PBEsol+DMFT predicts that a neutral Co monovacancy in trigonal CoSi₄ [P3₁21, #152] (cell size N_atoms = 30) has a largest lasting moment of a d shell in the paramagnet of 0.061 μB and a largest instantaneous moment of a d shell of 1.309 μB.
DFT (PBEsol) predicts that rhombohedral Sn₄S₇O [R3m, #160] has a bulk modulus of 47 GPa.
hybrid DFT (HSE06) predicts that substitutional Br on the Te site (site 2 of 2) in orthorhombic palladium ditelluride (PdTe₂) [Pnma, #62] (1/16 substitution) (remark: doubtful: it includes the strain energy of another functional's geometry) has a substitution energy of 0.45 eV.
r²SCAN+SOC gives Nb substituting for W in V3W [P4/mmm] (1 in 8) (remark: doubtful: it includes the strain energy of another functional's geometry) a substitution energy of 0.43 eV.
DFT (PBEsol) gives monoclinic AlGa₄AsSb₄ [Cm, #8] (remark: doubtful: the gap is so narrow that the bands may be crossed or inverted) a calculated smallest direct gap of 0.145 eV.
hybrid DFT (HSE06) predicts that C-type yttrium oxide has a calculated widest gap near the Fermi level of 5.685 eV and a calculated gap between filled and empty levels of 5.685 eV. When Y2O3 (Ia-3) is measured, the band gap is 5.5 eV (bixbyite).
optB88-vdW predicts that substitutional Pb on the Bi site in rhombohedral Ru₂BiLaO₆ [R3, #146] (1/4 substitution) (remark: doubtful: the average over energy may be far from the value at the Fermi level itself, and can even change the other way) has a density of states within about 0.4 eV of the Fermi level of 0.743 states/eV per atom.
DFT (PBEsol) gives substitutional Zn on the Pd site in monoclinic SnCu₂Pd₂ [C2/m, #12] (1/12 substitution) a density of states within about 0.4 eV of the Fermi level of 0.353 states/eV per atom.
DFT (PBEsol) gives tetragonal PbCa [P4/mmm, #123] an energy of formation of -0.57 eV per atom. In experiments on it, the formation enthalpy is -119.66 kJ/mol (298 K).
DFT (PBEsol) predicts that substitutional vanadium on the Mn site in tetragonal Ga₅Mn₂ [P4/mbm, #127] (1/12 substitution) has a lattice constant a of 8.671 Å, a lattice constant c of 2.654 Å, a mean distance from the doped site to its 12 nearest neighbours of 2.642 Å and a change in volume per atom of 0.672 %.
MACE-MPA-0 (machine-learned potential) gives the (112̄0) face of rhombohedral AgAuPt₂Sc₄ [R3̄m, #166] (11.7 Å thick film) a surface energy of 0.96 J/m².
DFT (PBEsol) gives a neutral C-on-N antisite in Nb2CN [P-6m2] (32-atom cell, from the pure elements) a defect formation energy of 1.67 eV.
HSEsol predicts that the (001) surface of Ta4Mo [I4/mmm] (8.2 Å film) has a work function of 4.00 eV.
DFT-LDA predicts that Sn substituting for Al in Y3AlN [Pm-3m] (1 in 8) (remark: doubtful: it includes the strain energy of another functional's geometry) has a substitution energy of -1.13 eV.
hybrid DFT (HSE06) predicts that a thin (110)-oriented layer of TiTe₄ (≈14 Å thick, Te → Se substitution at the outermost Te sites) has a calculated band gap of 0.00 eV.
HISS predicts that the (11-20) surface of CdZn4Se2Te3 [R3m] (4.2 Å film) has a calculated smallest direct gap of 3.493 eV.